DFT results

When MgTe2O5 (Pbcn) (on the r2SCAN+D4 structure) is calculated with DFT (r2SCAN), the high-frequency dielectric constant ε$_{∞}$ is 4.20.
We ran B3LYP on chalcopyrite cadmium silicon diphosphide and found that its isotropic shear modulus is 44.2 GPa, its isotropic Young's modulus is 111 GPa, its polycrystalline Poisson's ratio ν is 0.253, its elastic modulus C$_{11}$ is 120 GPa, its elastic modulus C$_{12}$ is 49.8 GPa and its elastic modulus C$_{13}$ is 56.5 GPa.
In experiments on LaNi5 (P6/mmm), the formation enthalpy is -161.4 kJ/mol (298 K, Al solution calorimetry). We ran r2SCAN+D3 on CaCu5-type lanthanum pentanickel (P6/mmm, No. 191) and found that its ΔH$_{f}$ is -0.23 eV/atom.
In the lab, ZrNi5 (F-43m) shows a formation enthalpy of -210 kJ/mol, or -0.362 eV per atom. We ran optB88-vdW on C15b ZrNi$_{5}$ and found that its ΔH$_{f}$ is -0.35 eV/atom.
Measurements on MgSiO3 (R-3) find a C33 of 382 GPa (ilmenite structure, 298 K), a C44 of 106 GPa (ilmenite structure, 298 K) and a C66 of 152 GPa (ilmenite, single crystal). We ran B3LYP on akimotoite (MgSiO3) (R-3) and found that its elastic modulus C$_{33}$ is 363 GPa, its elastic modulus C$_{44}$ is 96.3 GPa and its elastic modulus C$_{66}$ is 152 GPa.
When orthorhombic Ag$_{2}$VI$_{3}$O$_{11}$ (Pbca, No. 61) is calculated with RPBE (remark: it relaxed far from the starting structure), the ΔH$_{f}$ is -0.54 eV/atom.
In the lab, P4O10 (amorphous) shows an optical gap of 8.6 eV (UV absorption edge). We ran PBE0 on hexagonal P4O10 (R3c) and found that its calculated bandgap energy is 8.59 eV.
Experimentally, NaBr (Fm-3m) has a highest zone-centre phonon of 135 cm⁻¹ (film, far-infrared transmission). We ran DFT-PBE on rock-salt NaBr (Fm-3m) (remark: without LO-TO splitting) and found that its ω$_{max}$(Γ) is 122 cm⁻¹.
Experiment gives KEuPSe4 (P21/m) a = 6.847, b = 6.952, c = 9.044 Å (crystal structure refinement, on the paper's own axes). When KEuPSe4 (P21/m) is calculated with DFT-PBE, the length of lattice vector a is 6.936 Å, the b is 6.981 Å, the c-axis lattice parameter is 9.265 Å and the ∠(a, c) is 107.30 degrees.
Experimentally, CaCO3 (R-3c) has a formation enthalpy of -1206.9 kJ/mol (calcite, 298 K). We ran revTPSS on calcite (calcium carbonate) and found that its ΔH$_{f}$ is -2.26 eV/atom.
In experiments on Zn2In2S5 (R3m), a = 3.85, c = 46.27 Å (IIIa, 300 K). We ran DFT-PBEsol on rhombohedral Zn$_{2}$In$_{2}$S$_{5}$ (R3m, No. 160) and found that its c-axis lattice parameter is 45.295 Å.
When MnV2O4 (Fd-3m) is calculated with RPBE, the elastic modulus C$_{33}$ is 181 GPa, the elastic modulus C$_{44}$ is 42.0 GPa and the elastic modulus C$_{66}$ is 42.0 GPa.
As measured, BaCuSeF (P4/nmm) has a band gap of 3.0 eV (optical measurement). When tetragonal BaCuSeF (P4/nmm, No. 129) (at the r²SCAN equilibrium geometry) is calculated with LC-ωPBE, the calculated minimum direct band gap is 7.17 eV.
When tetragonal K$_{3}$NaSn$_{3}$Se$_{8}$ (P4/nbm, No. 125) is calculated with DFT-PBE, the ΔH$_{f}$ is -0.78 eV/atom.
When NaNiO2 (C2/m) is measured, the bulk modulus is 119.6 GPa (monoclinic Jahn-Teller distorted layered, 290 K, high-pressure neutron powder diffraction). We ran BLYP, Reuss's bound, as under hydrostatic pressure on O'3-sodium nickel dioxide (C2/m, No. 12) and found that its bulk modulus is 89 GPa.
When Hg3AsS4Br (P63mc) is calculated with DFT (r2SCAN), the ΔH$_{f}$ is -0.29 eV/atom.
When pyrite-type silicon diphosphide (Pa$\bar{3}$, No. 205) is calculated with OFR2, the ΔH$_{f}$ is -0.15 eV/atom.
We ran DFT-PBE on hexagonal NbCo$_{3}$ (P6$_{3}$mc, No. 186) and found that its site-resolved spin magnetic moment of Co is 1.44 μB.
Experimentally, LiV3O8 (P21/m) has a volume of 11.48 Å³/atom (diffraction). We ran vdW-DF2 on monoclinic lithium trivanadate (LiV$_{3}$O$_{8}$) (P2$_{1}$/m, No. 11) and found that its atomic volume is 11.9 A^3/atom.
We ran revPBE on tetragonal cobalt(II) antimonate (CoSb$_{2}$O$_{6}$) (P4$_{2}$/mnm, No. 136) (remark: in its own antiferromagnetic order) and found that its net magnetization is 0.00 μ_B/atom.
In experiments on Bi12TiO20 (I23), a = 10.176 Å (γ, bcc sillenite). When Bi12TiO20 (I23) is calculated with DFT (r2SCAN), the length of lattice vector a is 10.217 Å.
In the lab, LuFeO3 (P63cm) shows an ordered moment of 2.84 μB (for Fe, 6 K, neutron diffraction). When orthorhombic LuFeO3 (Pnma) is calculated with optB88-vdW, the site-resolved spin magnetic moment of Fe is 3.50 μB.
Experiment gives VCl2 (P-3m1) a cohesive energy of 3.98 eV per atom (heats of formation). We ran r2SCAN+rVV10 on CdI2-type vanadous chloride (P$\bar{3}$m1, No. 164) and found that its atomisation energy per atom is 4.29 eV/atom.
In experiments on ScRu (Pm-3m), the formation enthalpy is -89 kJ/mol (powder, direct synthesis calorimetry). We ran revPBE on B2 ScRu (Pm-3m) and found that its ΔH$_{f}$ is -0.49 eV/atom.
As measured, Sc5Pb3 (P63/mcm) has a = 8.467, c = 6.158 Å (diffraction). We ran r2SCAN0 on hexagonal Sc$_{5}$Pb$_{3}$ (P6$_{3}$/mcm, No. 193) and found that its length of lattice vector a is 8.465 Å and its c-axis lattice parameter is 6.182 Å.
Experiment gives OsP2 (Pnnm) a band gap of 1.2 eV (powder, 300 K, optical reflectance). We ran r2SCAN0 on marcasite-type osmium diphosphide (at the r²SCAN equilibrium geometry) and found that its calculated bandgap energy is 2.16 eV.
Experimentally, BaSm2CuO5 (Pnma) has a volume of 14.42 Å³/atom (diffraction). When orthorhombic BaSm$_{2}$CuO$_{5}$ (Pnma, No. 62) is calculated with r2SCAN0, the atomic volume is 14.2 A^3/atom.
We ran BEEF-vdW on orthorhombic LuNiC$_{2}$ (Amm2, No. 38) and found that its atomic volume is 11.8 A^3/atom.
In the lab, Co2MnSn (Fm-3m) shows a volume of 13.57 Å³/atom (diffraction). We ran MACE-MPA-0 (a learned potential that was trained on PBE), at its own relaxed structure and not DFT's on cubic Co$_{2}$MnSn (Fm$\bar{3}$m, No. 225) and found that its atomic volume is 13.4 A^3/atom.
When trirutile nickel tantalate is calculated with PBE+U, the calculated bandgap energy is 2.89 eV.
We ran vdW-DF2 on Sr2Bi2O5 (Pnma) and found that its ΔH$_{f}$ is -2.24 eV/atom.
When B1 calcium monoselenide is calculated with OFR2, the isotropic shear modulus is 36.9 GPa, the isotropic Young's modulus is 90.3 GPa, the polycrystalline Poisson's ratio ν is 0.224, the elastic modulus C$_{11}$ is 124 GPa, the elastic modulus C$_{12}$ is 19.7 GPa and the elastic modulus C$_{13}$ is 19.7 GPa.